Computed values

DFT-LDA predicts that a two-dimensional crystal of TaWS4 has a work function of 6.08 eV.
HSE06@PBE predicts that zinc-blende ZnS (space group F-43m) (sheared by +3% between the [110] and [001] axes) has a theoretical VBM–CBM gap of 3.30 eV. Experimentally, unstrained ZnS (sphalerite, F-43m) has a band gap of 3.7 eV (0 K).
r2SCAN meta-GGA gives MgCdZn2Si2O8 (space group C2) (-1% isotropic strain within the (010) plane) a lattice parameter a of 9.553 Å, a lattice parameter b of 7.145 Å, a length of lattice vector c of 6.516 Å, a ρ_calc of 4.477 g/cm^3, a mean distance to the closest neighbouring atom of 1.741 Å and a shortest Cd–X distance (X in the first shell) of 2.132 Å.
r2SCAN meta-GGA predicts that Y2NBr3 (space group Ibam) has a conduction-band effective mass of 1.27 mₑ.
GGA-PBE gives In5AlP2As4 (space group Pm) (-1.6% isotropic strain within the (001) plane) a mean atomic volume of 26.8 Å³ per atom.
GGA-PBEsol gives Ti3VSi4 (space group Pmmm) (uniaxial strain ∥ [100]: -2.4%) a mean density of states in a window of roughly ±0.2 eV centred on EF of 0.588 states/eV per atom and an applied uniaxial stress (σ > 0 for tension) of -3.814 GPa.
GGA-PBE gives β-germanium(II) telluride a mean atomic volume of 27.2 Å³ per atom. Experimentally, it has a volume of 26.81 Å³/atom (diffraction).
GGA-PBE predicts that InBSb2 (space group P-4m2) (uniaxial strain ∥ [001]: +1.5%) has a theoretical VBM–CBM gap of 0.00 eV.